DFT results

Compound  Symmetry  Case  Functional  Remark  Result  measured
MgIn2GeN4  I-42m  -  MGGAC  -  CBM effective mass 0.16 m₀  -
HfTiTaPd  P4mm  -  SOGGA11  -  average DOS within approximately ±0.2 eV of the Fermi level 0.940 states/eV per atom; average Fermi velocity 3.810 10⁵ m/s  -
Gd5ScTeO12  P1  -  GGA-PBEsol  -  net magnetic moment μ 1.84 Bohr magnetons per atom  -
IrAl  P4/mmm  -  GGA-PBEsol  -  average DOS within approximately ±0.4 eV of the Fermi level 0.357 states/eV per atom  -
MgHe2TiF6  Fm-3m  -  DFT-LDA  -  minimum optical phonon frequency ω_min at the Γ point (imaginary modes negative) 54.17 1/cm; ε_∞ (isotropic average) 2.326; orientationally averaged refractive index in the long-wavelength limit 1.525; linear birefringence (e-ray index minus o-ray index) 0.000  -
Rb2VMnF6  Fm-3m  -  SCAN+rVV10  -  mean atomic volume 14.5 Å^3/atom  -
MgGaAlSeSTe2  P1  +1% biaxial strain in the (010) plane  GGA-PBEsol  without LO-TO splitting  highest phonon wavenumber at q = 0 (without LO–TO splitting) 394 1/cm  -
GaAl4As3Bi2  R3m  on the lattice of GaAl4As3Sb2  HSE  -  theoretical band gap 0.44 eV  -
Ba2SeS2  Cmc21  -  r2SCAN+D4  -  ε_∞ (isotropic average) 5.929; orientationally averaged refractive index in the long-wavelength limit 2.435  -
YScIn2N4  P4/mmm  +3.6% biaxial strain in the (001) plane  r²SCAN  without LO-TO splitting  highest phonon wavenumber at q = 0 (without LO–TO splitting) 554 1/cm  -
ScHOSe  P21/m  on the lattice of YHOSe  r²SCAN  -  static dielectric constant ε_0 25.8  -
AlNbPt2  P4/mmm  -  RPA@r2SCAN  -  formation enthalpy -0.84 eV atom⁻¹  -
Bi4Sb2S3  P-3m1  +2.25% biaxial strain in the (0001) plane  DD-r2SCANH  -  theoretical band gap 0.63 eV  -
Sc4Se3O4  Amm2  -  OFR2  doubtful  CBM effective mass 0.10 m₀  -
S  Cmme  -  rVV10  doubtful: it relaxed to a cell whose proportions differ from the given one's by over 8%  mean atomic volume 24.4 Å^3/atom  S (Fddd): volume 25.78 Å³/atom (diffraction)
TiSeHI  Cm  -  rVV10  -  highest Γ-point phonon frequency of the simulation cell 895.9 1/cm  -
ordered W1.5Mo1.5Al  R32  -  GGA-PBEsol  -  average DOS within approximately ±0.2 eV of the Fermi level 0.442 states/eV per atom; Hill-averaged shear modulus G_H 139.5 GPa; Young's modulus (Voigt–Reuss–Hill average) 353.7 GPa; C11 431.9 GPa; C12 155.0 GPa; C13 174.8 GPa  -
VMnGa  I4mm  +0.75% uniaxial strain along [001]  PET-OMat-S (machine-learned potential)  without LO-TO splitting  highest phonon wavenumber at q = 0 (without LO–TO splitting) 312 1/cm  -
Ta3MoAl2C2  P3m1  -  HSE03  -  theoretical band gap 0.00 eV  -
Rb2TeBr4  I4/mmm  -  evGW0@PBEsol  -  theoretical band gap 4.25 eV  -
LaScIn4  P6/mmm  -  GGA-PBEsol  doubtful  average DOS within approximately ±0.2 eV of the Fermi level 0.445 states/eV per atom; free-carrier plasma energy in the c direction 2.904 eV  -
LaNiO2  P4/mmm  -0.8% biaxial strain in the (001) plane  LDA+U  doubtful  mean atomic volume 12.5 Å^3/atom  -
Mg3ZnSeTe3  Cm  -  GGA-PBEsol  -  theoretical band gap 1.55 eV  -
LaCuIn  P6_3/mmc  -  vdW-DF-C09  -  formation enthalpy -0.29 eV atom⁻¹  -